Computed values

compound  symmetry  case  method  remark  result  experiment
ZrP₂ (zirconium diphosphide)  #62  (010) surface, 5.3-Å-thick slab  SevenNet-0 (machine-learned potential)  -  surface energy per unit area 1.12 J/m^2  -
NiSb2  Pnnm  (010) surface, 9.4 Å film  r2SCAN+rVV10  -  computed electronic band gap 0.00 eV  -
Pd2Au3Ag  C2/m  (100) surface, 9.3 Å film  EAM (force field)  -  surface energy per unit area 1.10 J/m^2  -
ordered InGa₀.₅Al₀.₅O₃  #8  -  GGA-PBE  -  computed electronic band gap 1.56 eV  -
Ti  P6/mmm  (11-20) surface, 4.5 Å film  PW91  -  work function 3.44 eV  Ti (P63/mmc): work function = 4.33 eV (approximate)
2H-molybdenum(IV) telluride  -  neutral vacancy on the tellurium sublattice (VTe), Te-rich environment, 24 atoms per supercell  rev-vdW-DF2  -  ΔEf 2.88 eV  -
Heusler FeCo₂Ge  #225  -  GGA-PBEsol  -  lattice parameter a 5.648 Å  a = 5.743 Å (powder X-ray diffraction)
lanthanum bismuth aluminum oxide (LaBi₃Al₄O₁₂)  #229  -  MACE-MPA-0 (machine-learned potential)  -  volume 11.1 Å³ per atom  -
Mo2SSe3  P3m1  Sb substituting for Se (site 1 of 3), 1 in 12  LDA  doubtful: the moment doesn't fit the electron count, so bands are partly filled on this k-mesh  net magnetic moment of the simulation cell (spin only) 0.580 μB; maximum site-projected spin moment 0.076 μB  -
TaCl₄ (tantalum(IV) chloride)  #12  -  LDA  -  conduction-band effective mass 1.98 m_0  -
ordered Sn₁.₅Si₁.₅N₄  #6  substitutional aluminum on the silicon site (AlSi) (site 1 of 3), sublattice concentration 1/6  mBJ  -  net magnetic moment of the simulation cell (spin only) 1 μB; maximum site-projected spin moment 0.365 μB  -
ordered Sn₀.₂₅Ge₀.₅Si₀.₂₅O₂  #5  substitutional aluminum on the germanium site (AlGe), sublattice concentration 1/4  PBE0@PBE  -  computed largest Eg near the Fermi energy 3.994 eV; computed HOMO-LUMO energy gap ΔEHL 1.389 eV; net magnetic moment of the simulation cell (spin only) 1 μB; maximum site-projected spin moment 0.168 μB  -
Ge₃C  #160  -  GGA-PBE  -  lattice parameter a 3.664 Å; c-axis lattice parameter 18.45 Å; mass per unit volume 5.339 g/cm³; average nearest-neighbor distance ⟨dNN⟩ 2.148 Å; smallest interatomic separation 2.015 Å  -
Ba-Al compound BaAl₄  #139  (100) surface, 6.9-Å-thick slab  GGA-PBEsol  doubtful  electronic density of states near the Fermi level (within about 0.2 eV) 0.639 states/eV per atom  -
rutile iridium(IV) oxide  -  (100) surface, 6.7-Å-thick slab  GGA-PBEsol  -  electronic density of states near the Fermi level (within about 0.2 eV) 0.783 states/eV per atom  -
LiFeAs (lithium iron arsenide)  #129  (100) surface, 7.6-Å-thick slab  vdW-DF-C09  -  electronic density of states near the Fermi level (within about 0.2 eV) 0.726 states/eV per atom; near-EF spin polarization -33.99 %; maximum site-projected spin moment 2.136 μB  -
Ag₂F (disilver monofluoride)  #164  (101̄0) surface, 5.0-Å-thick slab  GGA-PBE  -  computed electronic band gap 0.00 eV  bulk Ag2F (P-3m1): band gap = 0 eV (a metal, no gap)
SnO (tin(II) oxide)  #31  -  PBE+D3  doubtful: it relaxed to a cell whose proportions differ from the given one's by over 8%  volume 18.8 Å³ per atom  SnO (P4/nmm): volume = 17.46 Å³/atom (diffraction)
delafossite PdCoO2  R-3m  (11-20) surface, 8.6 Å film  GGA-PBE  -  work function 4.69 eV  PdCoO2 (R-3m): work function = 7.8 eV (single crystal, (0001) face, scanning tunnelling microscopy)
SnSiGe2  R3m  (11-20) surface, 6.3 Å film, hydrogen-capped  GGA-PBE  -  surface formation energy with respect to the bulk and H₂ molecules 0.247 J/m^2  -
hafnium zirconium niobium oxide (Hf₂ZrNbO₈)  #38  neutral interstitial niobium (Nbᵢ), 24-atom cell, μi = μi(pure element)  GGA-PBEsol  doubtful  ΔEf 3.67 eV  -
CaS (calcium monosulfide)  #166  substitutional arsenic on the sulfur site (AsS), (111)-oriented, in-plane biaxial strain of +1.2%, 1 of 16 sites doped  GGA-PBEsol  -  net magnetic moment of the simulation cell (spin only) 1 μB; maximum site-projected spin moment 0.526 μB  -
MoN (molybdenum mononitride)  #194  substitutional oxygen on the nitrogen site (ON), sublattice concentration 1/16  GGA-PBEsol  -  lattice parameter a 2.833 Å; c-axis lattice parameter 11.35 Å; mean dopant-site bond length (CN = 6) 2.213 Å; relative change in volume per atom 0.344 %  -
hcp Ge  P63/mmc  (0001) surface, 10.0 Å film  PW91  -  work function 4.56 eV  Ge (phase not stated): work function = 4.77 eV (single crystal, clean surface, nearly intrinsic, Kelvin contact potential)
zinc-blende GaSb  F-43m  (110) surface, 17.3 Å film  GGA-PBEsol  -  computed direct gap Eg,dir 0.526 eV  bulk GaSb (zincblende, F-43m): band gap = 0.67 eV (300 K)
ScZn2  I41/amd  -  GGA-PBE  -  volume 17.3 Å³ per atom  -
TiPt₃SSe₇  #6  substitutional phosphorus on the selenium site (PSe) (site 2 of 7), sublattice concentration 1/14  SevenNet-l3i5 (machine-learned potential)  doubtful: it includes the strain energy of another functional's geometry  substitution energy 0.27 eV  -
barium tin lead oxide (Ba₂SnPbO₆)  #87  -  GGA-PBEsol  doubtful: the cell and its end members may not have kept one structure  E_mix (ref. BaPbO₃ and BaSnO₃, both I4/mcm) 6.085 meV per atom  -
stibnite (diantimony trisulfide)  -  nanosheet, 3 ML  PET-OMAD-S+D3(BJ) (machine-learned potential)  -  cleavage energy Ecl 0.87 J/m^2  -
TaSSe  P63mc  sheet, 2 layers  SCAN  doubtful  work function 5.65 eV  -
ZrN  P63/mmc  -  GGA-PBE  -  heat of formation -1.76 eV per atom  ZrN (NaCl type, Fm-3m): formation enthalpy = -364.9 kJ/mol (298 K)
AlCu  P-6m2  -  GGA-PBEsol  -  heat of formation -0.13 eV per atom  AlCu (C2/m): formation enthalpy = -9.5 kcal/mol (298 K)